{"compound": "CuMo2O7", "space_group": "#13", "method": "DFT (r2SCAN)", "bulk modulus K [GPa]": 34}
{"compound": "Ba4YCuW2O12", "space_group": "#123", "method": "DFT (r2SCAN)", "bulk modulus K [GPa]": 130}
{"compound": "Zr4BN3", "space_group": "Pm-3m", "method": "DFT-PBEsol", "bulk modulus K [GPa]": 241}
{"compound": "chalcopyrite BeGeAs2", "method": "DFT (r2SCAN)", "bulk modulus K [GPa]": 77}
{"compound": "Al5Sb3Te3", "space_group": "P2221", "method": "r²SCAN+rVV10", "bulk modulus K [GPa]": 43}
{"compound": "Bi3Sb", "space_group": "#160", "method": "DFT (r2SCAN)", "bulk modulus K [GPa]": 30}
{"compound": "TbIrGa3", "space_group": "#62", "method": "DFT (r2SCAN)", "bulk modulus K [GPa]": 108}
{"compound": "LaNi2P2", "space_group": "#139", "method": "DFT-PBEsol", "bulk modulus K [GPa]": 138}
{"compound": "Pt7Cd", "space_group": "Fm-3m", "method": "DFT (r2SCAN)", "bulk modulus K [GPa]": 243}
{"compound": "Ca8GaCr7F40", "space_group": "#2", "method": "r²SCAN+U", "bulk modulus K [GPa]": 81}
{"compound": "NbAs", "space_group": "P-6m2", "method": "DFT (r2SCAN)", "bulk modulus K [GPa]": 169, "experimental value": "NbAs (tetragonal, I41md): bulk modulus 180 GPa (high-pressure XRD)"}
{"compound": "Sc3Mg4Al", "space_group": "#71", "method": "DFT (r2SCAN)", "bulk modulus K [GPa]": 53}
{"compound": "B2 YIn", "method": "r²SCAN+rVV10", "bulk modulus K [GPa]": 64}
{"compound": "LaNi4Al", "space_group": "#65", "method": "DFT (r2SCAN)", "bulk modulus K [GPa]": 135, "experimental value": "LaNi4Al (alloy, P6/mmm): bulk modulus 126.6 GPa (ultrasound)"}
{"compound": "Cd16Be7MoO24", "space_group": "#6", "method": "DFT (r2SCAN)", "bulk modulus K [GPa]": 123}
{"compound": "spinel Lu2MgSe4", "method": "r²SCAN+rVV10", "bulk modulus K [GPa]": 61}